CaYAsS (P4/mmm) by PBEsol → K0 72 GPa
MnFe7 (P2/m), +2% biaxial strain in the (001) plane by PBE → longest Fe–X distance (X = first-shell neighbor) 2.500 Å, strain perpendicular to the (001) plane -1.525 %
PdIrSi₂ (P2₁/m) by TPSS → calculated VBM–CBM gap 0.00 eV
GeSe (germanium monoselenide), 2D form, -0.8% in-plane biaxial strain by PBEsol → VBM depth below vacuum 4.17 eV
Li2TaNbO6 (R3), +0.75% shear strain between [11-20] and [0001] by LDA → calculated lowest direct bandgap 3.360 eV
Ga₄Al₂P₃Sb₃ (Pm) by PBEsol → formation enthalpy -0.21 eV atom⁻¹
NbNO (I41md), +2% uniaxial strain along [110] by PBE → mean lateral strain ε_lat -0.836 %
Sr₆V₃FeO₁₄ (Amm2) by PBE+U → cell parameter a 5.560 Å, b-axis length 5.535 Å, lattice constant c 20.38 Å
Sr₂GdMoO₆ (P2₁/c) by PBE+U → calculated k-mesh bandgap (can be wider than the actual bandgap, values under 0.1 eV given as 0) 1.31 eV
CaAgAs (P6₃/mmc) by PBE+D3(BJ) → volume 21.6 Å3/atom; vs lab value: CaAgAs (P-62m): volume = 21.32 Å³/atom (diffraction)
ScN (scandium mononitride) (P-6m2) by SevenNet-l3i5 (machine-learned potential) → volume 11.8 Å3/atom; vs lab value: ScN (Fm-3m): volume = 11.39 Å³/atom (diffraction)
InAlPAs (Pmm2), 1 GPa by PBE → longest Al–X distance (X = first-shell neighbor) 2.472 Å, relative change in volume ΔV/V0 -1.506 %
HgZnSSe (R3m), biaxially strained by +1.5% in the (0001) plane by PBEsol → volume 24.3 Å3/atom
Hf₂ZrVSe₈ (P-3m1), biaxially strained by -1% in the (0001) plane by PBE+D3(BJ) → D(E) averaged from about 0.4 eV below to about 0.4 eV above EF 0.325 states/eV per atom, spin polarisation near the Fermi level 48.30 %, largest on-site spin moment 1.195 Bohr magnetons, E(ε) − E(0) 1.734 meV per atom, mean biaxial stress (tension positive) -1.253 GPa
PdPtSe₂S₂, 2D form, uniaxial strain of +2.25% parallel to the shortest primitive vector by PBE → E(ε) − E(0) 3.930 meV per atom, σ2D (uniaxial, tensile positive) 1.152 N/m
TiPdGe (P-62m) by MACE-MPA-0 (machine-learned potential) → formation enthalpy -0.68 eV atom⁻¹
Nb₄BPO₂ (P-3m1) by SevenNet-l3i5 (machine-learned potential) → isotropic shear modulus μ (Hill approximation) 68.53 GPa, modulus of elasticity (Hill average) 187.7 GPa, elastic modulus C11 310.1 GPa, elastic modulus C12 202.0 GPa, elastic modulus C13 186.1 GPa, elastic modulus C33 393.4 GPa
orthorhombic calcium chloride (Pnnm) by HSE06 → calculated lowest direct bandgap 7.119 eV; vs lab value: band gap = 10.5 eV (single crystal, XPS and quantum yield)
HgTe (F-43m), +1.6% uniaxial strain along [001] by r2SCAN (remark: without LO-TO splitting) → highest Γ-point phonon frequency 103 cm^-1; vs lab value: HgTe (zinc blende, F-43m): highest zone-centre phonon = 116 cm⁻¹ (film, 1.5 K, resonant Raman scattering)
Li₉P₂N (R-3m), (10-10) biaxial strain, ε∥ = +3%, ε⊥ = 0 by PBEsol (remark: without LO-TO splitting) → highest Γ-point phonon frequency 617 cm^-1
Al3Pd2 (P-3m1), on the lattice of Al3Ni2 by PBE → mean NN distance 2.397 Å, ⟨d⟩ from the Pd site to its 11 NNs 2.571 Å
GeSb2Se2Te2, sheet by LDA (remark: doubtful) → VBM depth below vacuum 5.86 eV
WPtPd₂Si₄ (Pm) by PET-OMat-S (machine-learned potential) → isotropic shear modulus μ (Hill approximation) 59.35 GPa, modulus of elasticity (Hill average) 158.3 GPa, ν_VRH 0.334, aggregate compressional wave velocity VP 4.962 km s⁻¹, aggregate shear-wave velocity VS 2.479 km s⁻¹, θD^el 334.8 K
CaTa₂O₆ (calcium metatantalate) (P4₂/mnm), (100) biaxial strain, ε∥ = +2.4%, ε⊥ = 0 by PBE0@PBE → calculated lowest direct bandgap 4.887 eV